Calculations on substitutional Au on the Si site in tetragonal silicon disulfide (substitution level 1/8) with DFT (r2SCAN) yield a calculated largest eigenvalue gap in the neighborhood of the Fermi level of 2.376 eV and a calculated energy separation between the highest filled and lowest empty states of 0.000 eV.
With mBEEF, we obtain for substitutional Y on the Bi site (site 1 of 2) in rhombohedral barium bismuthate (R-3) (substitution level 1/6) a calculated largest eigenvalue gap in the neighborhood of the Fermi level of 0.787 eV and a calculated energy separation between the highest filled and lowest empty states of 0.787 eV.
With DD-r²SCANH, we obtain for substitutional Pt on the vanadium site in Ca3V2O8 (calcium orthovanadate) (C2/m) (substitution level 1/8) a calculated largest eigenvalue gap in the neighborhood of the Fermi level of 3.427 eV, a calculated energy separation between the highest filled and lowest empty states of 3.427 eV, a total spin moment ms of the cell of 3 Bohr magnetons and a largest on-site spin moment of 1.064 Bohr magnetons. When undoped Ca3V2O8 (R3c) is measured, the optical gap is 3.5 eV (fundamental absorption boundary, optical absorption).
Calculations on P substituting for Ge (site 1 of 2) in Ge3Si5 (I-42m) (1 in 12) with DFT (LDA) yield a calculated largest eigenvalue gap in the neighborhood of the Fermi level of 0.224 eV and a calculated energy separation between the highest filled and lowest empty states of 0.000 eV.
With N12, we obtain for substitutional Ga on the Fe site in LiLa2FeO6 (R-3) (substitution level 1/4) (remark: not the ground state) a calculated largest eigenvalue gap in the neighborhood of the Fermi level of 0.359 eV and a calculated energy separation between the highest filled and lowest empty states of 0.000 eV.
With hybrid DFT (HSE06), we obtain for rhombohedral lanthanum aluminum oxide a calculated largest eigenvalue gap in the neighborhood of the Fermi level of 5.336 eV and a calculated energy separation between the highest filled and lowest empty states of 5.336 eV. Measurements on it find a band gap of 5.6 eV (perovskite).
With DFT (r2SCAN), we obtain for Na2SrPbCl6 (R3) a calculated largest eigenvalue gap in the neighborhood of the Fermi level of 4.787 eV and a calculated energy separation between the highest filled and lowest empty states of 4.787 eV.
Calculations on substitutional Sb on the Pb site (site 2 of 4) in Pb8STe7 (P-1) (substitution level 1/16) with TASK (remark: doubtful: the cells may differ in a second way, such as a distortion that only some of them made, so their differences needn't come from the stated change) yield a calculated largest eigenvalue gap in the neighborhood of the Fermi level of 1.421 eV and a calculated energy separation between the highest filled and lowest empty states of 0.000 eV.
With HSE06+D3(BJ), we obtain for substitutional Zn on the Cu site in CuAu-ordered copper aluminium diselenide (substitution level 1/8) a calculated largest eigenvalue gap in the neighborhood of the Fermi level of 1.893 eV and a calculated energy separation between the highest filled and lowest empty states of 0.000 eV. In the lab, undoped CuAlSe2 (chalcopyrite, I-42d) shows a band gap of 2.7 eV (direct).
With BEEF-vdW, we obtain for substitutional As on the Nb site in tetragonal lanthanum niobate (12.5% As doping) a calculated largest eigenvalue gap in the neighborhood of the Fermi level of 4.260 eV and a calculated energy separation between the highest filled and lowest empty states of 4.260 eV. In experiments on LaNbO4 (C2/c), the optical gap is 4.35 eV (from a fit that allows for excitons, at an unstated temperature, by diffuse reflectance, on a powder).
Calculations on Cd4HgSTe4 (R3m) with HISS yield a calculated largest eigenvalue gap in the neighborhood of the Fermi level of 1.064 eV and a calculated energy separation between the highest filled and lowest empty states of 1.064 eV.
Calculations on substitutional As on the S site (next to 2 Ti and 1 Zr) in ZrTiS4 (C2/m) (substitution level 1/24) with r²SCAN+D3(BJ)-ATM yield a calculated largest eigenvalue gap in the neighborhood of the Fermi level of 0.201 eV and a calculated energy separation between the highest filled and lowest empty states of 0.000 eV.